Calculated properties

compound	symmetry	system	experiment	theory	remark	result
tetragonal Cu2CdGeSe4	-	-	band gap = 1.2 eV (tetragonal stannite, single crystal, 300 K, optical absorption)	PBE	-	calculated largest gap near EF 0.262 eV; calculated gap between the highest occupied and lowest unoccupied levels 0.000 eV
SnHf2SiO8	P-1	-	-	PBE	-	electron band mass 0.44 m₀
TiRh	#166	(11-20) slab, thickness t = 5.9 Å	-	AM05	-	WF 3.36 eV
VMoNi4	#12	(100) slab, thickness t = 8.4 Å	-	PBE	-	E_surf 2.27 J m⁻²
W2MoN3	#187	neutral missing W atom (VW), pure-element reservoirs, 24-atom supercell	-	PET-OMat-S (machine-learned potential)	-	defect formation energy -1.38 eV
MnB2	P6/mmm	neutral B vacancy, 24-atom cell	-	PBE	not the ground state	mean outward NN displacement Δr around the defect -0.055 Å; max. displacement of host atoms 0.055 Å
GaAl2As3	#44	-	-	PBEsol	-	V/N 23.0 Å^3/atom
K4ZnAsP	#160	substitutional Li impurity at the Zn site (LiZn), substitution level 1/4	-	PBEsol	-	lattice parameter a 5.596 Å; cell parameter along the c axis 26.64 Å; average distance from the impurity site to the 2 nearest atoms 2.360 Å; ΔV_atom/V_atom 0.755 %
Ta3CN2	Imm2	(010) surface, 4.5 Å film	-	PBEsol	-	density of states N(E) averaged over approximately EF ± 0.2 eV 0.954 states/eV per atom
ThGe2	#65	(100) slab, thickness t = 8.0 Å	-	PBEsol	-	density of states N(E) averaged over approximately EF ± 0.2 eV 0.819 states/eV per atom
V2CO	#166	(11-20) slab, thickness t = 8.7 Å	-	LDA	-	E_surf 2.76 J m⁻²
MnP-type IrSi	#62	(001) slab, thickness t = 9.4 Å	-	PBEsol	-	density of states N(E) averaged over approximately EF ± 0.2 eV 0.513 states/eV per atom
RbCd4As3	#12	-	-	r²SCAN+D3(BJ)	-	density of states N(E) averaged over approximately EF ± 0.4 eV 0.042 states/eV per atom
ZrSnS4	P2/m	sheet, 3 layers	-	HSE06	-	electron affinity 6.28 eV
TaSi2	Fddd	-	-	PBE	-	density of states N(E) averaged over approximately EF ± 0.4 eV 0.298 states/eV per atom
CuSn4	Ccce	(110) surface, 8.5 Å film	-	PBE	-	WF 4.04 eV
TiTaGe2Si2	F222	(110) surface, 4.2 Å film	-	PBEsol	-	WF 4.50 eV
NbWReS6	-	neutral missing S atom (VS) (next to 2 Nb and 1 W) in a sheet, 27-site supercell	-	HSE06@PBE	-	E_vac − E_VBM 5.79 eV
BiAsSe2Te	#160	-	-	PBE+D3(BJ)	-	lattice parameter a 4.043 Å; cell parameter along the c axis 28.22 Å; density ρ 7.101 g cm⁻³; avg. NN distance rNN 2.807 Å; mean interlayer distance 9.405 Å
CoNi2Al3	#164	(10-10) slab, thickness t = 7.0 Å	-	PBE	-	density of states N(E) averaged over approximately EF ± 0.2 eV 0.587 states/eV per atom
half-Heusler MnCoSb	-	(110) slab, thickness t = 6.2 Å	-	PBE	-	magnetic moment per atom 1.38 Bohr magnetons per atom
Al2NP	#166	(10-10) slab, thickness t = 5.5 Å	-	PET-OMAD-S (machine-learned potential)	-	E_surf 0.79 J m⁻²
Cs2PdI6	#139	(100) slab, thickness t = 13.3 Å	-	PBEsol	-	E_vac − E_VBM 5.82 eV
Zn5S3Se2	C2	(100) surface, 17.3 Å film	-	r²SCAN+D3(BJ)	-	electron affinity 4.15 eV
diamond-cubic Ge	Fd-3m	(110) surface, 6.0 Å film, hydrogen-capped	-	rSCAN	doubtful: it includes the strain energy of another functional's geometry	γ (relative to bulk and molecular H2) 0.331 J m⁻²
AlBN2	#160	-	-	mBJ	-	calculated Eg 4.58 eV
ordered InP0.8As0.2	#8	neutral As on the In site (AsIn) (site 2 of 5), 30-site supercell	-	PBEsol	-	calculated gap between the highest occupied and lowest unoccupied levels 0.069 eV
In4Ga3AlN8	#156	neutral In on the Ga site (InGa) (site 3 of 3), pure-element reservoirs, 48-atom supercell	-	r2SCAN	-	defect formation energy 0.83 eV
Bi2Se3	-	sheet	-	HSE06+D3(BJ)	-	calculated Eg 1.49 eV
wurtzite InN	-	substitutional Ga impurity at the In site (GaIn), substitution level 1/18	undoped InN (wurtzite, P63mc): band gap = 0.7 eV (298 K, approximate)	HSEsol	-	calculated largest gap near EF 0.751 eV; calculated gap between the highest occupied and lowest unoccupied levels 0.751 eV
Zn2GeO4	#122	-	Zn2GeO4 (R-3): band gap = 4.4 eV (powder, diffuse reflectance)	HSE06@PBE	-	calculated Eg 3.86 eV
ordered Ga0.5Al0.5N	#26	neutral missing Ga atom (VGa), pure-element reservoirs, 32-atom supercell	-	MACE-MPA-0 (machine-learned potential)	-	defect formation energy 6.89 eV